Computed values

At the BEEF-vdW level, Ta₂MoPd (No. 123) shows an elastic tensor component C13 of 157.5 GPa, an elastic tensor component C33 of 265.6 GPa, an elastic tensor component C44 of 76.86 GPa, a Drude plasma energy ħω_p averaged over directions of 5.214 eV, a free-carrier plasma energy in the ab plane of 4.919 eV and an intraband plasma energy for polarisation parallel to the c axis of 5.759 eV. According to r²SCAN+D3(BJ), PtS₂Cl₂ (No. 12) (+0.8% strain applied along the [010] axis) has a volume of 20.8 A^3/atom. At the HSE level, ordered Ga₀.₂₅Al₀.₇₅N (No. 8) ((001) biaxial strain, ε_∥ = -1.5%, ε_⊥ = 0) shows a calculated minimum direct band gap of 5.164 eV. Experimentally, Ga0.25Al0.75N (alloy, wurtzite, P63mc) has a band gap of 5.25 eV (film, 300 K, deep-UV photoluminescence). At the SOGGA level, VRuPtAu (No. 47) ((100) biaxial strain, ε = -1.5%) shows a volume of 14.1 A^3/atom. According to r²SCAN, RbLaIn₂Cl₆ (No. 146) ((101̄0) biaxial strain, ε = +1.6%) has a wavenumber of the lowest-lying optical phonon at the Brillouin zone centre (negative if imaginary) of 32.18 1/cm, an orientationally averaged electronic relative permittivity ε_r,∞ of 3.049 and an orientationally averaged refractive index in the long-wavelength limit of 1.746. At the r²SCAN level, thortveitite-type In₂Ge₂O₇ (remark: without LO-TO splitting) shows a highest optical phonon frequency at Γ of 1020 1/cm. At the GGA-PBEsol level, ScAgSe₂ (No. 160) (ε = +3% along [0001], all other strain components zero) (remark: doubtful) shows an orientationally averaged electronic relative permittivity ε_r,∞ of 10.39 and an orientationally averaged refractive index in the long-wavelength limit of 3.224. According to r²SCAN, Rb₂AuCuSe₂ (No. 12) (+1% strain applied along the [001] axis) has a wavenumber of the lowest-lying optical phonon at the Brillouin zone centre (negative if imaginary) of 25.07 1/cm, an orientationally averaged electronic relative permittivity ε_r,∞ of 4.388 and an orientationally averaged refractive index in the long-wavelength limit of 2.095. According to rev-vdW-DF2, Rb₂LiIrBr₆ (No. 164) ((112̄0) biaxial strain, ε_∥ = +2.4%, ε_⊥ = 0) has an elastic strain energy of 3.473 meV atom⁻¹ and an average in-plane stress (tensile positive) of 0.723 GPa. At the GGA-PBEsol level, NbNiSn (No. 216) (pressurized to 1.5 GPa) shows a volume of 17.2 A^3/atom. According to PET-OMat-S+D3(BJ) (machine-learned potential), LiCuHfBr₆ (No. 146) (+1.5% shear deformation between [11̄00] and [0001]) has an elastic strain energy of 0.115 meV atom⁻¹ and a τ of 0.090 GPa. At the HSE06@PBE level, Cs₂NaAlF₆ (No. 225) shows a calculated minimum direct band gap of 9.328 eV. At the HSE level, CoPt₃ (No. 166) shows a volume of 14.7 A^3/atom. When CoPt3 (Pm-3m) is measured, the volume is 14.06 Å³/atom (diffraction). According to LDA (VWN), Ti₄InO₂S (No. 187) has a calculated band gap of 0.00 eV. According to GGA-PBEsol, SnSi3Ge4 (P3m1) (at 1.5 GPa) has a density of states within about 0.2 eV of the Fermi energy of 0.116 states/eV per atom. At the SevenNet-l3i5 (machine-learned potential) level, Sr2NiSi3 (Pmm2) shows a wavenumber of the lowest-lying optical phonon at the Brillouin zone centre (negative if imaginary) of 80.33 1/cm. At the MACE-MPA-0 (machine-learned potential) level, Sr3CaS2O2 (P4/mmm) shows an isotropic shear modulus μ (Hill approximation) of 40.93 GPa, an aggregate Young's modulus Y (VRH) of 99.76 GPa, a largest normal-mode wavenumber at the simulation cell's Brillouin-zone center of 304.3 1/cm, a Voigt-Reuss-Hill Poisson ratio ν_VRH of 0.219, a longitudinal wave speed c_L in a polycrystal of 5.533 km s⁻¹ and an isotropic aggregate V_S of 3.321 km s⁻¹. At the optB88-vdW level, HgCaC₄N₄S₄ (No. 82) shows a reciprocal of the direction-averaged inverse hole effective mass of 7.346 m_0. According to r²SCAN, Y₂ScInN₄ (No. 123) ((001) biaxial strain, ε = -1.5%) has an elastic strain energy of 7.722 meV atom⁻¹ and an average in-plane stress (tensile positive) of -6.093 GPa. At the optB88-vdW level, SrPbCl₄ (No. 123) (remark: without LO-TO splitting) shows a highest optical phonon frequency at Γ of 206 1/cm. At the r²SCAN+SOC level, Ta₄Ti₂C₃ (No. 157) shows a calculated band gap of 0.00 eV. At the HISS+SOC level, HgCd₂S₂Se (No. 160) shows a Debye temperature Θ_D from the average sound velocity of 201.2 K. At the GGA-PBEsol level, TiTaNb2 (Fm-3m) shows a density of states within about 0.2 eV of the Fermi energy of 1.792 states/eV per atom, a mean Fermi speed of 4.181 10⁵ m/s, an isotropic shear modulus μ (Hill approximation) of 27.04 GPa, an aggregate Young's modulus Y (VRH) of 77.01 GPa, an elastic tensor component C11 of 214.8 GPa and an elastic tensor component C12 of 146.6 GPa. According to r²SCAN, CdIn2SiO6 (R-3) has an electron band mass of 0.24 m_0. According to SevenNet-l3i5 (machine-learned potential), ZrTi₅AgIn (No. 25) has a volume of 18.4 A^3/atom. According to RS-DDH, Cd2Zn6S5Se3 (P3m1) has a calculated band gap of 2.04 eV. At the PET-OMat-S (machine-learned potential) level, La₂NiGe₃ (No. 25) shows a bulk modulus B of 77 GPa. At the r²SCAN0 level, CdPbTeO₆ (No. 149) shows a volume of 13.2 A^3/atom. At the rSCAN level, Lu₃ZrO (No. 221) shows a formation energy per atom of -1.16 eV atom⁻¹. At the HSE level, AuFeI₄ (No. 82) (lattice parameters set to AgFeI₄ values) shows a net magnetization of 0.83 μ_B/atom. At the r²SCAN level, K₂MnCl₄Br₂ (No. 139) ((001) biaxial strain, ε = -1.2%) shows a largest on-site spin moment of 3.058 Bohr magnetons, an elastic strain energy of 0.627 meV atom⁻¹ and an average in-plane stress (tensile positive) of -0.317 GPa. At the r²SCAN+SOC level, YLa₂Al₂ (No. 65) (remark: doubtful: it includes the strain energy of another functional's geometry) shows a formation energy per atom of -0.27 eV atom⁻¹.